DFT results

formula  space group  case  method  remark  result  measured
tetragonal CuAl3P2Se2  No. 115  -  PBEsol  doubtful  total (electronic + ionic) dielectric constant 10.3  -
orthorhombic Ti3Ru4Cu  No. 47  using the Ti3Ru4Al cell parameters  r²SCAN  -  λep 0.469; electron mean free path at 300 K 5.430 nm  -
Zr2Sn  I4/mmm  -  PBEsol  -  ρ × λ (directional average) 18.90 10⁻¹⁶ Ω m²; ρλ perpendicular to the c-axis 25.48 10⁻¹⁶ Ω m²; ρλ along the c-axis 12.46 10⁻¹⁶ Ω m²; ν (Hill average) 0.315  -
Cs2AgBiCl6 double perovskite  Fm-3m  -  HSE06  -  ρ 4.075 g/cc; average nearest-neighbour interatomic distance 2.939 Å; a 10.90 Å; average nearest-neighbor distance at the 6-coordinate Ag site 2.747 Å  a = 10.793 Å (cubic double perovskite, single crystal, 298 K, single-crystal X-ray diffraction)
trigonal NaCaLuF6  No. 143  -  PBEsol  -  me* 0.53 m_e  -
Be2SnPbPAs3  P1  -  N12  -  calculated E_gap 0.00 eV  -
monoclinic GeSiS2Se2  No. 5  -  PBEsol  -  cell volume per atom 24.4 Å3/atom  -
orthorhombic Na2POF5  No. 44  -  r²SCAN  -  cell volume per atom 14.5 Å3/atom  -
tetragonal Nb2Al  No. 139  -  HSEsol+SOC  -  lowest ω_opt(Γ) (< 0 if imaginary) 167.4 cm⁻¹  -
orthorhombic ReCrB2  No. 38  -  AM05  -  calculated E_gap 0.00 eV  -
rock-salt InAs  No. 225  -  LDA  -  mean density of states in a window of roughly ±0.4 eV centred on EF 0.486 states/eV per atom  -
rhombohedral CsRb2Na3Sb2  No. 166  -  r²SCAN  without LO-TO splitting  maximum zone-center phonon frequency (no LO-TO splitting) 254 cm⁻¹  -
MgCd2Zn2O5  Imm2  -  PBEsol  -  cell volume per atom 13.4 Å3/atom  -
monoclinic Lu2NSeF  No. 12  -  BLYP  -  calculated E_gap 1.94 eV  -
ICl3  P-1  at 6 GPa  r2SCAN+D3(BJ)  without LO-TO splitting  maximum zone-center phonon frequency (no LO-TO splitting) 367 cm⁻¹  -
Ti2AlN  R3m  -  r2SCAN+rVV10  -  cell volume per atom 13.0 Å3/atom  -